DFT results

Q: What does PET-OMAD-S (machine-learned potential) give for TaHfN2 [Imm2, orthorhombic]?
A: The atomic volume is 11 Å³/atom.

Task: estimate the PBEsol result for ScTiInC [P-6m2, hexagonal].
Answer: atomic volume 16 Å³/atom

Q: What does PET-MAD-S 1.6 (machine-learned potential) give for InSbPAs [Pmm2, orthorhombic]?
A: The atomic volume is 24 Å³/atom.

Task: estimate the modified Tersoff (force field) result for lonsdaleite Si (under biaxial strain of -1.5% in the (0001) plane).
Answer: atomic volume 20 Å³/atom
Measurements on unstrained Si (Fd-3m) find a volume of 20.02 Å³/atom (298 K, diffraction).

Task: estimate the PBEsol result for NbW2Mo [Cmm2].
Answer: atomic volume 16 Å³/atom

Task: estimate the PBEsol result for ordered NiGe0.5Si0.5 [Pmc21, orthorhombic].
Answer: atomic volume 12 Å³/atom

Q: What does PBEsol+D3(BJ) give for B1 AgCl (under biaxial strain of -0.5% in the (001) plane)?
A: The atomic volume is 20 Å³/atom.
Experiment gives unstrained AgCl (Fm-3m) a volume of 21.33 Å³/atom (diffraction).

Q: What does CHGNet 0.3.0 (machine-learned potential) give for InNbO4 [Cmmm, orthorhombic] (under biaxial strain of +2% in the (001) plane)?
A: The atomic volume is 13 Å³/atom.
Experimentally, unstrained InNbO4 (P2/c) has a volume of 11.96 Å³/atom (diffraction).